[r²SCAN+D3(BJ)] WTi2S2Te4 (P3m1): density = 6.485 g/cm³, mean distance to the nearest neighbour = 2.651 Å, lattice constant a = 3.475 Å, lattice constant c = 20.92 Å, mean distance from the Ti site to its 6 nearest neighbours = 2.734 Å
[r²SCAN] RhTa (P4/nmm, No. 129): density = 14.71 g/cm³, mean distance to the nearest neighbour = 2.615 Å, lattice constant a = 3.260 Å, lattice constant c = 6.029 Å, mean distance from the Rh site to its 14 nearest neighbours = 2.932 Å
[r²SCAN] Zn2BaSi (Cmcm, No. 63): density = 5.367 g/cm³, mean distance to the nearest neighbour = 2.753 Å, lattice constant a = 4.186 Å, lattice constant b = 12.46 Å, lattice constant c = 7.028 Å, shortest distance from Zn to another atom = 2.537 Å
[r²SCAN+D3(BJ)] C10H12Cl2AgN4O2 (P-1, No. 2): density = 2.068 g/cm³, mean distance to the nearest neighbour = 1.271 Å, lattice constant a = 3.781 Å, lattice constant b = 7.375 Å, lattice constant c = 11.60 Å, mean distance from the Ag site to its 2 nearest neighbours = 2.191 Å
[r²SCAN] Ba2CuB2O6 (R-3m): density = 5.544 g/cm³, mean distance to the nearest neighbour = 1.701 Å, lattice constant a = 5.357 Å, lattice constant c = 16.48 Å, mean distance from the Cu site to its 6 nearest neighbours = 2.131 Å
[r²SCAN+D3(BJ)] Sn3S2Se2Te2 (P3m1, No. 156): density = 5.661 g/cm³, mean distance to the nearest neighbour = 2.722 Å, lattice constant a = 3.855 Å, mean distance from the Sn site to its first shell of neighbours = 2.723 Å
[PBEsol] ZnCoMnMo (F-43m, No. 216): density = 9.431 g/cm³, mean distance to the nearest neighbour = 2.506 Å, lattice constant a = 5.787 Å, mean distance from the Co site to its 8 nearest neighbours = 2.506 Å
[PBEsol] La2YBiO4Te2 (Amm2): density = 7.287 g/cm³, mean distance to the nearest neighbour = 2.511 Å, lattice constant a = 5.677 Å, lattice constant b = 5.678 Å, lattice constant c = 12.65 Å, mean distance from the Y site to its 4 nearest neighbours = 2.241 Å
[PBEsol] Pt4Fe3Si (I4/mmm, No. 139): density = 15.05 g/cm³, mean distance to the nearest neighbour = 2.639 Å, lattice constant a = 3.831 Å, lattice constant c = 14.67 Å, mean distance from the Pt site to its 14 nearest neighbours = 2.813 Å
[rev-vdW-DF2] GePb10C3 (R3m): density = 9.404 g/cm³, mean distance to the nearest neighbour = 2.673 Å, lattice constant a = 3.686 Å, lattice constant c = 98.16 Å, mean distance from the Pb site to its first shell of neighbours = 3.163 Å
[HSE06+D3] PN9 (R-3, No. 148): density = 1.623 g/cm³, mean distance to the nearest neighbour = 1.218 Å, lattice constant a = 7.582 Å, lattice constant c = 19.36 Å, mean distance from the P site to its 3 nearest neighbours = 1.735 Å
[HSE06] Pt4Na2SeS5 (Cm, No. 8): density = 6.967 g/cm³, mean distance to the nearest neighbour = 2.458 Å, lattice constant a = 12.30 Å, lattice constant b = 7.048 Å, lattice constant c = 7.198 Å, β of the conventional cell = 125.5 °
[r²SCAN] AlTaSi (P3_112, No. 151): density = 8.477 g/cm³, mean distance to the nearest neighbour = 2.645 Å, lattice constant a = 4.875 Å, lattice constant c = 6.740 Å, mean distance from the Al site to its 10 nearest neighbours = 2.754 Å
[PBEsol] ScSi2 (C2/m, No. 12): density = 3.242 g/cm³, mean distance to the nearest neighbour = 2.433 Å, lattice constant a = 5.205 Å, lattice constant b = 5.260 Å, lattice constant c = 7.633 Å, β of the conventional cell = 97.55 °
[PBEsol] MgCoSn (P4/nmm): density = 6.305 g/cm³, mean distance to the nearest neighbour = 2.616 Å, lattice constant a = 4.129 Å, lattice constant c = 6.238 Å, mean distance from the Sn site to its 4 nearest neighbours = 2.563 Å
[r²SCAN] PtPdRb2O4 (P1, No. 1): density = 5.178 g/cm³, mean distance to the nearest neighbour = 2.179 Å, lattice constant a = 7.661 Å, lattice constant b = 8.825 Å, lattice constant c = 8.826 Å
[PBEsol] elpasolite YNaCs2Br6, +1.6% (001) biaxial strain: density = 3.930 g/cm³, mean distance to the nearest neighbour = 3.012 Å, shortest distance from Cs to its first shell of neighbours = 3.987 Å, longest distance from Cs to its first shell of neighbours = 4.031 Å, strain normal to the (001) plane = -0.664 % [expt.: YNaCs2Br6 (Fm-3m): density 3.9 g/cm³ (Ce-doped)]
[PBEsol] Mn2NbVO8 (P2/m): density = 5.328 g/cm³, mean distance to the nearest neighbour = 1.916 Å, lattice constant a = 4.534 Å, lattice constant b = 2.890 Å, lattice constant c = 9.081 Å, β of the conventional cell = 90.82 °
[r²SCAN] Zr5W2 (R-3m): density = 9.437 g/cm³, mean distance to the nearest neighbour = 2.720 Å, lattice constant a = 4.957 Å, lattice constant c = 20.43 Å, mean distance from the Zr site to its 8 nearest neighbours = 3.047 Å
[r²SCAN] Hf4BO3 (Pm-3m): density = 13.31 g/cm³, mean distance to the nearest neighbour = 2.292 Å, lattice constant a = 4.585 Å, mean distance from the O site to its 6 nearest neighbours = 2.292 Å
[HSE06] V2CdO6 (Amm2, No. 38): density = 3.321 g/cm³, mean distance to the nearest neighbour = 1.770 Å, lattice constant a = 5.173 Å, lattice constant b = 5.888 Å, lattice constant c = 10.19 Å, mean distance from the Cd site to its 5 nearest neighbours = 2.249 Å [expt.: V2CdO6 (C2/m): density 4280 kg/m³]
[r²SCAN] Ru11Si5 (Pm-3m, No. 221): density = 9.918 g/cm³, mean distance to the nearest neighbour = 2.513 Å, lattice constant a = 5.941 Å, mean distance from the Ru site to its 8 nearest neighbours = 2.585 Å
[r²SCAN+D3(BJ)] C2H9N5S7 (P-1, No. 2): density = 1.783 g/cm³, mean distance to the nearest neighbour = 1.297 Å, lattice constant b = 11.44 Å, lattice constant c = 14.08 Å, mean distance from the S site to its first shell of neighbours = 1.696 Å
[PBEsol] GaCoMnTi (F-43m, No. 216), -2.4% (001) biaxial strain: density = 8.134 g/cm³, mean distance to the nearest neighbour = 2.487 Å, shortest distance from Mn to its first shell of neighbours = 2.487 Å, longest distance from Mn to its first shell of neighbours = 2.487 Å, strain normal to the (001) plane = 2.772 %
[r²SCAN] Ni3AgSb2Bi (Cm, No. 8): density = 9.596 g/cm³, mean distance to the nearest neighbour = 2.553 Å, lattice constant a = 12.50 Å, lattice constant b = 4.106 Å, lattice constant c = 5.044 Å, β of the conventional cell = 100.1 °
[HSE06] NbKN2 (Fd-3m, No. 227): density = 3.114 g/cm³, mean distance to the nearest neighbour = 2.342 Å, lattice constant a = 8.805 Å, mean distance from the Nb site to its 4 nearest neighbours = 1.906 Å
[PBEsol] GaPbF5 (C2/c, No. 15): density = 5.520 g/cm³, mean distance to the nearest neighbour = 1.964 Å, lattice constant a = 9.295 Å, lattice constant b = 6.795 Å, lattice constant c = 7.804 Å, β of the conventional cell = 114.8 °
[r²SCAN] Ni5Hf4Y (P4/mmm, No. 123): density = 11.11 g/cm³, mean distance to the nearest neighbour = 2.719 Å, lattice constant a = 3.190 Å, lattice constant c = 16.11 Å, mean distance from the Ni site to its first shell of neighbours = 2.869 Å
[r²SCAN] In2Co2Ir2FeMn (I222, No. 23): density = 11.98 g/cm³, mean distance to the nearest neighbour = 2.621 Å, lattice constant a = 6.149 Å, lattice constant b = 6.182 Å, lattice constant c = 12.29 Å
[r²SCAN] In3Al3P2N3Sb (Pmm2, No. 25): density = 4.916 g/cm³, mean distance to the nearest neighbour = 2.149 Å, lattice constant a = 3.923 Å, lattice constant b = 10.38 Å, lattice constant c = 5.400 Å, mean distance from the N site to its 4 nearest neighbours = 2.104 Å
[r²SCAN] Sn2TiIn3O6 (C2/m, No. 12), C2/m ordering, 56% unlike pairs: density = 6.688 g/cm³, mean distance to the nearest neighbour = 2.108 Å, lattice constant a = 13.32 Å, lattice constant b = 9.684 Å, lattice constant c = 5.644 Å, β of the conventional cell = 98.17 °
[PBEsol] RbMnSb (P4/nmm) (remark: not the ground state): density = 4.773 g/cm³, mean distance to the nearest neighbour = 3.017 Å, lattice constant a = 4.634 Å, lattice constant c = 8.494 Å, mean distance from the Sb site to its 4 nearest neighbours = 2.724 Å [expt.: a = 4.717 Å (powder, 9.9 K, neutron diffraction)]